DFT results

Calculations on TiNbB2 (Pm) with PBEsol yield a volume of 10.8 Å³ per atom.

With r2SCAN, we obtain for ordered W₀.₇₅Mo₀.₂₅Ta₂ (Immm, no. 71) (at 16 GPa) a volume of 16.2 Å³ per atom.

Calculations on AlBN₂ (P3m1, no. 156) with DD-r²SCANH yield a calculated band gap of 6.36 eV.

With DD-r²SCANH, we obtain for LiHfIrPb (F4̄3m, no. 216) a calculated band gap of 1.38 eV.

With HSE06, we obtain for IrZnIn2 (P63/mmc) a calculated band gap of 0.00 eV.

With PBEsol, we obtain for In2GaAlSb4 (Cm) (remark: without LO-TO splitting) a highest zone-center phonon frequency of 300 cm⁻¹.

Calculations on Hf2MoIn (P4/mmm) with r2SCAN (remark: without LO-TO splitting) yield a highest zone-center phonon frequency of 198 cm⁻¹.

With r²SCAN+D3(BJ), we obtain for ordered Al₀.₅In₀.₅N (P4̄m2, no. 115) (+3% [100] uniaxial strain, lateral dimensions fixed) a lowest optical phonon at the zone centre (negative if imaginary) of 209.3 cm⁻¹, a mean electronic relative permittivity of 5.778 and a long-wavelength refractive index (mean over directions) of 2.404.

With WC, we obtain for ReFeB₂ (Amm2, no. 38) (with the lattice vectors of MnFeB₂) a net magnetic moment of 0.30 μB per atom.

Calculations on NiAu2In (P4/mmm) with WC yield a calculated band gap of 0.00 eV.

With r²SCAN+D4, we obtain for CsGaAsH (P3m1, no. 156) a mean electron effective mass of 0.10 electron masses.

With LDA, we obtain for BaCa2Si6 (R-3) a volume of 21.7 Å³ per atom.

Calculations on Sc₂ZnIn (P4/mmm, no. 123) (+2.25% [100]/[001] shear strain) with SevenNet-l3i5 (machine-learned potential) (remark: without LO-TO splitting) yield a highest zone-center phonon frequency of 169 cm⁻¹.

Calculations on chalcopyrite copper aluminum diselenide (ε_[110] = +1.5%, uniaxial) with r2SCAN yield an energy relative to the unstrained cell of 1.263 meV/atom and a uniaxial stress, positive in tension of 1.241 GPa.

With PBEsol, we obtain for CoAl₃ (Cmcm, no. 63) an elastic Debye temperature of 536.6 K.

Calculations on β-HgS (F-43m) (+3% biaxial strain in the (001) plane) with WC yield an energy relative to the unstrained cell of 5.947 meV/atom and a mean in-plane stress, positive in tension of 1.215 GPa.

Calculations on IrWO₄ (I4₁md, no. 109) with TM yield a density of states within about 0.4 eV of the Fermi level of 0.463 states/eV per atom.

Calculations on Pt5Si (P-1) with HSE12s yield a calculated band gap of 0.00 eV.

With r²SCAN+D3(BJ), we obtain for La₂SbSe (P4/mmm, no. 123) a density of states within about 0.2 eV of the Fermi level of 0.420 states/eV per atom and a mean Fermi velocity of 6.345 10⁵ m/s.

Calculations on MgCd₂BiClI₂ (Pm, no. 6) with MACE-MPA-0 (machine-learned potential) yield a volume of 40.2 Å³ per atom.

Calculations on K₂Na₂OSe (P4mm, no. 99) (under biaxial strain of -1.6% in the (100) plane) with PBEsol (remark: without LO-TO splitting) yield a highest zone-center phonon frequency of 260 cm⁻¹.

With PBEsol, we obtain for Mg2La3Ga (Cmmm) a transverse speed of sound in a polycrystal of 2.083 km/s and an elastic Debye temperature of 226.6 K.

With PBEsol, we obtain for rhombohedral LaGaO3 (R-3c) (+1.2% uniaxial strain along [1-100]) (remark: without LO-TO splitting) a highest zone-center phonon frequency of 692 cm⁻¹.

Calculations on CaAg₂In (P4/mmm, no. 123) with PET-OMAD-S (machine-learned potential) yield an elastic constant C44 of 24.84 GPa, a Poisson's ratio (Hill average) of 0.333, a longitudinal speed of sound in a polycrystal of 3.407 km/s, a transverse speed of sound in a polycrystal of 1.704 km/s and an elastic Debye temperature of 205.0 K.

With HSE06, we obtain for YHfCu₄ (P4/mmm, no. 123) a calculated band gap of 0.00 eV.

With EAM (force field), we obtain for ZrTiAg (I4mm) a lowest optical phonon at the zone centre (negative if imaginary) of 110.3 cm⁻¹.

Calculations on Mg2La3In (Cmmm) with PET-OMat-S (machine-learned potential) yield a shear modulus (Hill average) of 16.42 GPa, a Young's modulus (Hill average) of 42.77 GPa, a Poisson's ratio (Hill average) of 0.302, a longitudinal speed of sound in a polycrystal of 3.351 km/s, a transverse speed of sound in a polycrystal of 1.784 km/s and an elastic Debye temperature of 188.7 K.

With HSE06, we obtain for SrMo2Si2C (P4/mmm) (+2.4% shear strain between [100] and [001]) a lowest optical phonon at the zone centre (negative if imaginary) of 139.8 cm⁻¹.

In the lab, VIr (P4/mmm) shows a volume of 14.00 Å³/atom (diffraction). With r²SCAN-L, we obtain for tetragonal VIr a volume of 13.9 Å³ per atom.

With PBEsol, we obtain for MgZnSeTe (Cc) a lowest optical phonon at the zone centre (negative if imaginary) of 58.09 cm⁻¹, a mean electronic relative permittivity of 6.603 and a long-wavelength refractive index (mean over directions) of 2.570.

With r²SCAN+D3(BJ), we obtain for ordered AlSi₀.₅Ge₀.₅P (Cm, no. 8) a highest zone-centre vibration of the computed cell of 453.0 cm⁻¹.

Calculations on Mg₃Pd₆Ag₂Au (C2/m, no. 12) (under biaxial strain of +1.6% in the (001) plane) with AM05 yield a density of states within about 0.4 eV of the Fermi level of 0.404 states/eV per atom.